Simulation summary

Within DFT-LDA, a TaSiAs(100) slab (P4/nmm) (t<sub>film</sub> = 8.7 Å) (remark: doubtful: it includes the strain energy of another functional's geometry) is found to have a γ<sub>surf</sub> of 2.2 J m-2.

Within MS2, an ordered GeS<sub>0.5</sub>Te<sub>0.5</sub>(010) slab (Cm) (t<sub>film</sub> = 4.0 Å) (remark: doubtful: it includes the strain energy of another functional's geometry) is found to have a γ<sub>surf</sub> of 0.2 J m-2.

an AlMn<sub>2</sub>B<sub>2</sub> MAB phase(100) slab (t<sub>film</sub> = 10.1 Å) was studied in DFT (PBEsol), where its γ<sub>surf</sub> equals 3.5 J m-2.

a wurtzite CdS(10-10) slab (t<sub>film</sub> = 14.6 Å) was studied in PET-OMat-S (machine-learned potential), where its γ<sub>surf</sub> equals 0.3 J m-2.

Within r2SCAN meta-GGA, the neutral phosphorus vacancy (V<sub>P</sub>) (site 4 of 5) in B<sub>6</sub>P<sub>5</sub>As (Cm) (36-atom simulation cell) is found to have a total magnetic moment per cell of 1.001 μB and a maximum spin magnetic moment on a single atom of 0.193 μB.

a L10-ordered GaMn(110) slab (t<sub>film</sub> = 11.3 Å) was studied in DFT (PBEsol), where its net spin moment equals 1.3 Bohr magnetons per atom.

Within DFT-LDA, AuCu3-type Bi<sub>3</sub>La (remark: doubtful) is found to have a density of states within about 0.4 eV of the Fermi energy of 0.532 states/eV per atom.

The (110) surface of chalcopyrite BeSiAs2 (I-42d) (15.1 Å film) was studied in r2SCAN meta-GGA, where its γ<sub>surf</sub> equals 1.0 J m-2.

Within vdW-DF, a neutral O vacancy (4-fold site) in Sr2ZrRuO6 (I4/m) (30-atom cell) is found to have a density of states within about 0.4 eV of the Fermi energy of 0.323 states/eV per atom, a spin polarization around the Fermi energy of -72.97 %, a total magnetic moment per cell of 6 μB and a maximum spin magnetic moment on a single atom of 1.771 μB.

In the lab, MoWS2Se2 (alloy, P63/mmc) shows an optical gap of 1.74 eV (nanostructure, UV-Vis absorbance). An ultrathin sheet of MoWS<sub>2</sub>Se<sub>2</sub> (Cm) (layer count 2) was studied in HSE06@PBE, where its calculated E<sub>g</sub>^dir equals 1.864 eV.

Within revPBE+D3(BJ), a rock-salt SrS(110) slab (Fm-3m) (t<sub>film</sub> = 8.5 Å) is found to have a valence band maximum below the vacuum level of 4.0 eV.

InBi<sub>2</sub>SbTe<sub>6</sub> (Pm) was studied in r2SCAN+D3(BJ), where its average layer spacing d<sub>avg</sub> equals 10.32 Å.

A thin film exposing the (100) face of SiO<sub>2</sub> (thickness: approx. 10 Å) was studied in HSE06@PBE, where its calculated E<sub>g</sub>^dir equals 6.575 eV.

HfSSe (P2<sub>1</sub>/m) was studied in PBE+D3(BJ), where its mean atomic volume equals 23 Å^3/atom.

ordered AlAs<sub>0.5</sub>Sb<sub>0.5</sub> (R3m) was studied in DFT (PBEsol), where its directionally averaged hole effective mass (harmonic mean) equals 0.207 m0.

Within rev-vdW-DF2, neutral tungsten on the selenium site (W<sub>Se</sub>) (site 2 of 2) in W<sub>3</sub>S<sub>4</sub>Se<sub>2</sub> (Cm) (27-atom supercell, elemental reference states) is found to have a formation energy of 5.7 eV.

a PdNi(10-10) slab (P-3m1) (t<sub>film</sub> = 9.3 Å) was studied in SevenNet-0 (machine-learned potential), where its γ<sub>surf</sub> equals 1.1 J m-2.

Within r2SCAN+D3(BJ), a neutral copper interstitial defect (Cu<sub>i</sub>) in 1T-TiS<sub>2</sub> (P-3m1) (27-atom simulation cell) (remark: doubtful) is found to have a density of states within about 0.4 eV of the Fermi energy of 0.217 states/eV per atom.

Within DFT-LDA, a cadmium atom occupying a copper lattice site (Cd<sub>Cu</sub>) (site 2 of 2) in kesterite SnZnCu<sub>2</sub>S<sub>4</sub> (site fraction 1/8) (remark: doubtful: it includes the strain energy of another functional's geometry) is found to have a substitution energy of 0.2 eV.

Within PW91, a Pd<sub>2</sub>ZnMn(110) slab (Pmmm) (t<sub>film</sub> = 9.0 Å) (remark: doubtful: it includes the strain energy of another functional's geometry) is found to have a γ<sub>surf</sub> of 1.2 J m-2.

an AgMo(010) slab (P2<sub>1</sub>/m) (t<sub>film</sub> = 12.3 Å) was studied in DFT (PBEsol), where its calculated E<sub>gap</sub> equals 0.0 eV.

CdGeI<sub>6</sub> (P312) was studied in r2SCAN+D3(BJ) (remark: doubtful: it includes the strain energy of another functional's geometry), where its heat of formation equals -0.6 eV/atom.

An ultrathin sheet of ZrWS<sub>3</sub>Te was studied in DFT (PBE) (remark: doubtful), where its work function Φ equals 5.2 eV.

Within LAK, a Cd<sub>3</sub>SSe<sub>2</sub>(110) slab (Cmc2<sub>1</sub>) (t<sub>film</sub> = 4.2 Å) (remark: doubtful: it includes the strain energy of another functional's geometry) is found to have a γ<sub>surf</sub> of 0.3 J m-2.

an ordered W<sub>0.5</sub>Mo<sub>0.5</sub>N(100) slab (Imm2) (t<sub>film</sub> = 8.6 Å) was studied in optB88-vdW, where its calculated E<sub>gap</sub> equals 0.0 eV.

An antimony atom occupying a lead lattice site (Sb<sub>Pb</sub>) in PbCaF<sub>4</sub> (R-3m) (-1% (0001) biaxial strain ({111} of the parent cubic lattice), 1 out of 4 replaced) was studied in DFT (PBEsol), where its total magnetic moment per cell equals 0.998 μB and its maximum spin magnetic moment on a single atom equals 0.349 μB.

Within DFT-LDA, an InTlLi<sub>5</sub>(11-20) slab (R3m) (t<sub>film</sub> = 11.4 Å) is found to have a calculated E<sub>gap</sub> of 0.0 eV.

Within r2SCAN meta-GGA, an antifluorite PbMg<sub>2</sub>(110) slab (t<sub>film</sub> = 9.8 Å) (remark: doubtful: it includes the strain energy of another functional's geometry) is found to have a γ<sub>surf</sub> of 0.6 J m-2.

Bi2Sb2TeSe5 (Pm) was studied in PET-OMAD-S+D3(BJ) (machine-learned potential), where its mean atomic volume equals 27 Å^3/atom.

Within DFT (PBEsol), SnTiS<sub>4</sub> (Imma) is found to have a heat of formation of -0.8 eV/atom.

Within TPSS, a neutral Ti-on-Hf antisite in HfTiN (Pmn21) (24-atom cell) is found to have a density of states within about 0.4 eV of the Fermi energy of 0.503 states/eV per atom.

Within DFT (PBE), neutral phosphorus on the antimony site (P<sub>Sb</sub>) in Al<sub>6</sub>PAs<sub>4</sub>Sb (P3m1) (48-atom supercell, elemental reference states) is found to have a formation energy of -1.2 eV.